PBE run on CaCdCl4, sheet, +3% uniaxial strain in its plane, at right angles to a shortest lattice vector finished: lattice constant a = 3.978 Å, lattice constant b = 7.113 Å, mean distance to the nearest neighbour = 2.701 Å, height between the outermost atoms = 2.842 Å, shortest distance from Cl to its first shell of neighbours = 2.681 Å, longest distance from Cl to its first shell of neighbours = 2.813 Å
rev-vdW-DF2 run on SnPb₂ZnO₅ in P3m1, ε_biax = -1.6% in the (0001) plane finished: lattice constant a = 3.298 Å, lattice constant c = 15.07 Å, density = 7.938 g/cm³, mean distance to the nearest neighbour = 2.140 Å, shortest distance from Sn to its first shell of neighbours = 2.117 Å, longest distance from Sn to its first shell of neighbours = 2.175 Å
rVV10 run on 2H-tungsten ditelluride, uniaxial strain ∥ [11̄00]: +1.5% finished: lattice constant a = 3.635 Å, lattice constant c = 14.21 Å, density = 9.046 g/cm³, mean distance to the nearest neighbour = 2.769 Å, shortest distance from Te to its first shell of neighbours = 2.769 Å, longest distance from Te to its first shell of neighbours = 2.780 Å; vs experiment: unstrained WTe2 (orthorhombic, Pmn21): density = 9.49 g/cm³
LDA run on Al₂GaP₃ in P3m1, ε_biax = -1.6% in the (0001) plane finished: lattice constant a = 3.772 Å, lattice constant c = 9.470 Å, density = 3.083 g/cm³, mean distance to the nearest neighbour = 2.324 Å, shortest distance from Al to its first shell of neighbours = 2.325 Å, longest distance from Al to its first shell of neighbours = 2.351 Å
PBE run on InSc₂YN₄ in P2/m, uniaxial strain ∥ [001]: -1% finished: lattice constant a = 5.685 Å, lattice constant b = 3.318 Å, lattice constant c = 5.693 Å, density = 5.737 g/cm³, mean distance to the nearest neighbour = 2.289 Å, shortest distance from In to its first shell of neighbours = 2.378 Å
PBE+U run on BiCrTiO5 in C2/m finished: lattice constant a = 12.11 Å, lattice constant b = 6.876 Å, lattice constant c = 5.967 Å, β of the conventional cell = 101.2 °
PBEsol run on Sn₃CaSe₂S₂ in P4/mmm finished: lattice constant a = 5.833 Å, lattice constant c = 5.838 Å, density = 5.168 g/cm³, mean distance to the nearest neighbour = 2.917 Å, shortest distance from Ca to its first shell of neighbours = 2.917 Å, longest distance from Ca to its first shell of neighbours = 2.919 Å
PBE run on CuPbRb₂Br₆ in P4/mmm, at 1.5 gigapascals finished: lattice constant a = 5.609 Å, lattice constant c = 10.63 Å, density = 4.575 g/cm³, mean distance to the nearest neighbour = 2.853 Å, mean distance from the Cu site to its 2 nearest neighbours = 2.426 Å
PBEsol run on Nb2WCrN4 in Amm2, +1% biaxial strain in the (001) plane finished: lattice constant a = 2.898 Å, lattice constant b = 5.649 Å, lattice constant c = 9.835 Å, density = 9.853 g/cm³, mean distance to the nearest neighbour = 2.153 Å, shortest distance from N to its first shell of neighbours = 2.142 Å
PBE run on Ti₃Zr₂HfN₆ in P3m1, ε_biax = -0.5% in the (112̄0) plane finished: lattice constant a = 3.125 Å, lattice constant c = 15.19 Å, density = 7.578 g/cm³, mean distance to the nearest neighbour = 2.180 Å, shortest distance from Hf to its first shell of neighbours = 2.216 Å, longest distance from Hf to its first shell of neighbours = 2.224 Å
r2SCAN run on Pd₂SrGe₂ in I4/mmm finished: lattice constant a = 4.398 Å, lattice constant c = 10.31 Å, density = 7.422 g/cm³, mean distance to the nearest neighbour = 2.696 Å; vs experiment: a = 4.42, c = 10.104 Å (ThCr2Si2 type, X-ray powder diffraction)
PBE run on gamma-CuTi in P4/nmm, at 3 gigapascals finished: lattice constant a = 3.099 Å, lattice constant c = 5.886 Å, density = 6.545 g/cm³, mean distance to the nearest neighbour = 2.587 Å, shortest distance from Ti to its first shell of neighbours = 2.626 Å, longest distance from Ti to its first shell of neighbours = 3.140 Å; vs experiment: CuTi (amorphous) at ambient pressure: density = 6.25 g/cm³; CuTi (γ, B11, P4/nmm) at ambient pressure: a = 3.107, c = 5.919 Å
PBE run on Cd₂Mg₂Se₃Te in Cm finished: lattice constant a = 14.59 Å, lattice constant b = 4.404 Å, lattice constant c = 7.579 Å, density = 4.423 g/cm³, mean distance to the nearest neighbour = 2.647 Å, β of the conventional cell = 100.4 °
PBEsol run on Co₆Fe in R3̄m, ε_biax = +0.75% in the (0001) plane finished: lattice constant a = 2.476 Å, lattice constant c = 42.06 Å, density = 9.133 g/cm³, mean distance to the nearest neighbour = 2.448 Å, shortest distance from Fe to its first shell of neighbours = 2.476 Å, longest distance from Fe to its first shell of neighbours = 2.490 Å
PBEsol run on barium nitridoborate in P2₁2₁2₁ finished: lattice constant a = 4.207 Å, lattice constant b = 10.97 Å, lattice constant c = 14.60 Å, density = 4.827 g/cm³, mean distance to the nearest neighbour = 1.806 Å, shortest distance from B to its first shell of neighbours = 1.341 Å; vs experiment: a = 4.247, b = 11.056, c = 14.757 Å (diffraction, on the paper's own axes)
PBE+D3(BJ) run on VWN2Se2 in P4/mmm finished: lattice constant a = 4.029 Å, lattice constant c = 5.187 Å, density = 8.295 g/cm³, mean distance to the nearest neighbour = 2.208 Å, shortest distance from Se to its first shell of neighbours = 2.594 Å, longest distance from Se to its first shell of neighbours = 2.849 Å